DFT results

compound; symmetry; case; experiment; method; result
W₂MoGeSi₅; #42; H at an interstitial site; -; r2SCAN meta-GGA; change of the cell's net moment with one H atom added 0.00 μB
Fe₃Pt; #127; -; Fe3Pt (Pm-3m): volume = 12.97 Å³/atom (diffraction); r2SCAN meta-GGA; volume 13.1 Å³ per atom